Computed values

The (11-20) surface plane of trigonal KIrS₂ (space group P-3m1) (14.7 Å slab) was studied in MS-PBEl, where its calculated smallest direct gap equals 0.705 eV. orthorhombic lithium stannate (space group Cmc2₁) was studied in PBEsol, where its calculated smallest direct gap equals 2.130 eV. A sheet of trigonal FePb₂C₆N₆ (space group P-3) (2L) was studied in HISS, where its calculated smallest direct gap equals 5.059 eV. The (010) surface plane of monoclinic BaScAuS₃ (space group P2₁/m) (7.8 Å slab) was studied in PBEsol, where its calculated smallest direct gap equals 1.978 eV. The (100) surface of Mg5STe4 (space group I-4m2) (4.5 Å film) was studied in r2SCAN (remark: doubtful: the cells may differ in a second way, such as a distortion that only some of them made, so their differences needn't come from the stated change), where its calculated smallest direct gap equals 2.890 eV. ZrTi2SiO8 (space group Cmmm) was studied in HISS, where its calculated smallest direct gap equals 4.295 eV. Within HISS+SOC, orthorhombic CoGeTe (space group Pbca) is found to have a calculated smallest direct gap of 1.121 eV. As measured, CoGeTe (Pbca) has a band gap of 0.6 eV (orthorhombic, approximate). The (11-20) surface plane of trigonal MgCd₂HgTe₄ (space group P3m1) (11.5 Å slab) was studied in HSE06, where its calculated smallest direct gap equals 1.992 eV. Within HSE06, the (11-20) surface of InGa3N2As2 (space group R3m) (3.6 Å film) is found to have a calculated smallest direct gap of 2.452 eV. The (100) surface of Cd3Zn2S2Te3 (space group Imm2) (6.4 Å film) was studied in HISS, where its calculated smallest direct gap equals 2.113 eV. The (100) surface plane of monoclinic Ba₂HgAsSb (space group P2₁/m) (15.3 Å slab) was studied in optB88-vdW, where its calculated smallest direct gap equals 0.314 eV. Within PBEsol, the (001) surface plane of cubic NbGaF₆ (space group Fm-3m) (13.4 Å slab) is found to have a calculated smallest direct gap of 2.882 eV. Within HISS, Cd5STe4 (space group Imm2) is found to have a calculated smallest direct gap of 1.675 eV. The (100) surface of Ba2HgSbBi (space group Cmc21) (9.8 Å film) was studied in HSE06, where its calculated smallest direct gap equals 1.264 eV. Within HSE06, orthorhombic NaCNS (space group Pnma) is found to have a calculated smallest direct gap of 5.373 eV. Sr2PbO4-type cadmium stannate was studied in r2SCAN+rVV10, where its calculated smallest direct gap equals 1.147 eV. The (10-10) surface plane of trigonal Ra₂SrPo₃ (space group P-3m1) (13.1 Å slab) was studied in PBEsol (remark: doubtful: the cell's symmetry or starting geometry may have kept it from a lower structure), where its calculated smallest direct gap equals 0.576 eV. Within HSE06, the (11-20) surface of SrNiH6 (space group R-3m) (9.3 Å film) is found to have a calculated smallest direct gap of 3.248 eV. The (11-20) surface of Cd4ZnS4Te (space group R3m) (4.1 Å film) was studied in r2SCAN+D3(BJ), where its calculated smallest direct gap equals 2.578 eV. The (010) surface plane of monoclinic Cs₂PbSbH (space group P2₁/m) (13.9 Å slab) was studied in HISS, where its calculated smallest direct gap equals 0.222 eV. The (110) surface plane of tetragonal ordered PbS₀.₅Se₀.₅ (space group I4₁/amd) (8.5 Å slab) was studied in HISS+SOC, where its calculated smallest direct gap equals 1.538 eV. As measured, bulk PbS0.5Se0.5 (alloy, Fm-3m) has a band gap of 0.33 eV (300 K). Within HSE06, the (100) surface plane of tetragonal Th₂NBiO (space group I-4m2) (4.1 Å slab) is found to have a calculated smallest direct gap of 0.647 eV. Within TM, the (110) surface of Pb2CdSeTe2 (space group C2/m) (8.3 Å film) is found to have a calculated smallest direct gap of 1.494 eV. The (110) surface plane of orthorhombic RuWO₅ (space group Amm2) (4.0 Å slab) was studied in HSE06 (remark: doubtful: the gap is so narrow that the bands may be crossed or inverted), where its calculated smallest direct gap equals 0.085 eV. The (11-20) surface of delafossite CuAlO2 (space group R-3m) (8.5 Å film) was studied in r2SCAN, where its calculated smallest direct gap equals 1.918 eV. The (100) surface plane of orthorhombic Pb₂HgF₆ (space group Immm) (8.2 Å slab) was studied in HSE06, where its calculated smallest direct gap equals 4.495 eV. Sr5SSe4 (space group I4/mmm) was studied in HSE06, where its calculated smallest direct gap equals 3.164 eV. The (010) surface of CuGaSTe (space group Cc) (12.0 Å film) was studied in HSE12s, where its calculated smallest direct gap equals 2.401 eV. monoclinic InGa₄AsSb₄ (space group Cm) was studied in HISS, where its calculated smallest direct gap equals 0.750 eV and its hole mass (harmonic mean over directions) equals 0.099 m_e. The (110) surface plane of orthorhombic Pb₂SnS₃ (space group Pmmn) (11.7 Å slab) was studied in HSEsol, where its calculated smallest direct gap equals 1.353 eV. The (11-20) surface plane of trigonal GaAl₃AsSb₃ (space group P3m1) (6.4 Å slab) was studied in HSE06, where its calculated smallest direct gap equals 1.218 eV. A sheet of monoclinic InSbSTe₂ (space group Pm) (layer number N = 1) was studied in LDA, where its calculated smallest direct gap equals 0.814 eV.